First-principles data

Task: estimate the SCAN result for beta-AlLi.
Answer: DOS within ~0.2 eV of EF 0.119 states/eV per atom

Q: What does PBE give for Cr2MoSi6 (No. 21) (+1% biaxial strain parallel to (001)) (remark: doubtful: the gap is so narrow that the bands may be inverted)?
A: The me* is 0.84 m_e.

In experiments on unstrained CrLaGe3 (hexagonal, P63/mmc), the saturation moment per atom is 0.25 μB.
Q: What does PBEsol give for CrLaGe3 (No. 194) (+3% strain applied along the [11-20] axis)?
A: The magnetic moment per atom is 0.3 μB/atom.

Task: estimate the PBE result for HfZr2CN2 (No. 139).
Answer: DOS within ~0.2 eV of EF 0.269 states/eV per atom

Q: What does GFN1-xTB (tight binding) give for Ag2ClI (No. 166)?
A: The volume is 25 A^3/atom.

Task: estimate the LDA result for SbBN2 (No. 164).
Answer: volume 14 A^3/atom

Task: estimate the r2SCAN result for SnSiO3 (No. 221).
Answer: calculated Eg (direct) 2.490 eV

Task: estimate the PBEsol result for Fe2Co3Pt3 (P-4m2) (+3% shear strain between [001] and [100]).
Answer: average nearest-neighbour interatomic distance 2.535 angstrom, min. Fe–1NN distance 2.511 angstrom and longest Fe bond length in the first coordination shell 2.712 angstrom

Q: What does WC give for Ag4NaBr5 (No. 12) (+0.8% biaxial strain parallel to (001))?
A: The me* is 0.21 m_e.

In the lab, unstrained GaP (zincblende, F-43m) shows an electron mass of 0.35 m_e (X minimum).
Q: What does PBE give for zinc-blende GaP (F-43m) (+2.4% biaxial strain in the (001) plane, other dimensions held)?
A: The me* is 0.08 m_e.

Task: estimate the PBEsol result for K2Pb2CS (P3m1).
Answer: DOS within ~0.2 eV of EF 0.816 states/eV per atom

Q: What does PBE+U give for Cr4FeSr5O14 (No. 164)?
A: The magnetic moment per atom is 0.1 μB/atom.

Task: estimate the PBE result for δ3-MoN.
Answer: DOS within ~0.4 eV of EF 0.402 states/eV per atom

Q: What does GFN1-xTB (tight binding) give for CuPt-ordered GaInP2 (No. 160)?
A: The volume is 24 A^3/atom.

Task: estimate the PBE result for NiFe7 (No. 12) (+2% biaxial strain parallel to (001)).
Answer: magnetic moment per atom 2.1 μB/atom

Task: estimate the PBEsol result for Ni3Pd3GeSi2 (No. 174) (at 16 GPa).
Answer: calculated Eg 0.0 eV

Task: estimate the PBEsol result for SnSiO4 (No. 65) (shear strain of +4.5% between the [001] and [010] directions).
Answer: me* 0.27 m_e

Task: estimate the r2SCAN result for HfTiSnSiO8 (I-4m2) (at 12 GPa).
Answer: me* 2.30 m_e

Task: estimate the PBEsol result for TiHfSr2O6 (No. 87) (-0.5% biaxial strain parallel to (001)).
Answer: strain energy 0.694 meV/atom and avg. in-plane stress (+ = tension) -1.542 GPa

Q: What does PBEsol give for Au4Ni (No. 229) (using the NiHg4 cell parameters)?
A: The average nearest-neighbour interatomic distance is 2.612 angstrom and the mean bond length between the Au site and its 2 nearest neighbours is 2.612 angstrom.

Task: estimate the WC result for anti-NiAs-type NbN.
Answer: DOS within ~0.2 eV of EF 0.201 states/eV per atom and mean magnitude of the group velocity on the Fermi surface 4.733 10⁵ m/s

Task: estimate the AM05 result for Pb4HgPd (No. 97) (+1% strain applied along the [001] axis).
Answer: DOS within ~0.2 eV of EF 0.404 states/eV per atom, strain energy 0.321 meV/atom and axial stress under uniaxial loading (tensile positive) 0.450 GPa

Q: What does PBE+D3 give for SnGeS2Te2 (Pm) (at 6 GPa)?
A: The volume is 22 A^3/atom.

Task: estimate the GFN1-xTB (tight binding) result for Co3PtSi4 (R3).
Answer: stiffness matrix element C44 57.01 GPa, isotropic Poisson ratio (VRH) 0.346, longitudinal sound speed in the polycrystalline material 5.152 km/s, polycrystalline transverse sound velocity 2.498 km/s and elastic Debye temperature θD 359.4 K